## Ag2GeS2Te (space group No. 44)
PBE0-1/3 results
computed minimum vertical band gap: 2.238 eV

## NbTaHfN3 (space group No. 156)
PET-OMat-S (machine-learned potential) results
GH: 83.36 GPa
Hill Young's modulus EH: 228.1 GPa
elastic stiffness constant C11: 404.4 GPa
elastic stiffness constant C12: 200.3 GPa
elastic stiffness constant C13: 267.2 GPa
elastic stiffness constant C33: 324.7 GPa

## Cs2MgIBr3 (space group Immm), at 1.5 GPa
r2SCAN meta-GGA results
threshold energy for strong absorption (10 per micrometer): 5.600 eV
spectral reflectance at 589 nm: 8.794 %
refractive index n (λ = 589 nm): 1.843
extinction coefficient at 589 nm: 0.000
refractive index n (λ = 193 nm): 2.457
extinction coefficient at 193 nm: 0.549

## Ca3SiO (space group No. 74), ε_biax = -1.5% in the (010) plane
MACE-MPA-0 (machine-learned potential) results
mean atomic volume: 21.1 Å3/atom
experiment: unstrained Ca3SiO (Pnma): volume = 20.98 Å³/atom (diffraction)

## CuNi5Sb2 (space group No. 166)
DFT (PBEsol) results
frequency of the lowest Γ-point optical mode (negative values denote imaginary frequencies): 61.04 1/cm

## NiPtTi2Si2 (space group No. 160)
DFT (PBEsol) results
elastic stiffness constant C44: 79.42 GPa
ν (Hill average): 0.295
polycrystalline longitudinal sound velocity: 6.237 km/s
polycrystalline shear wave velocity: 3.361 km/s
θD from elastic constants: 449.3 K

## CZGeSe (Cu2ZnGeSe4) (space group No. 39)
HSE06 hybrid DFT results
computed E_gap: 0.83 eV
experiment: Cu2ZnGeSe4 (phase not stated): band gap = 1.6 eV (direct)

## Zn2Pb2S3Te (space group No. 160), same cell size and shape as Pb2Cd2S3Te
HSE06 hybrid DFT results
avg. NN distance rNN: 2.674 Å
average nearest-neighbor distance at the 4-coordinate Zn site: 2.512 Å